First-principles data

crystal  space group  case  functional  cell volume per atom [A^3/atom]  measured
B2 iron monosilicide  -  (111)-plane biaxial strain: -2%  PET-MAD-S 1.6 (machine-learned potential)  9.8  -
half-Heusler LuNiSb  F-43m  at 8 GPa  DFT-LDA  17.9  LuNiSb (F-43m) at ambient pressure: volume = 20.04 Å³/atom (diffraction)
tetragonal SnIn2MgAs4  I-42m  -  r2SCAN meta-GGA  28.1  -
tetragonal Au4GeBi2S  I4/mmm  -  r²SCAN+D3(BJ)-ATM  21.3  -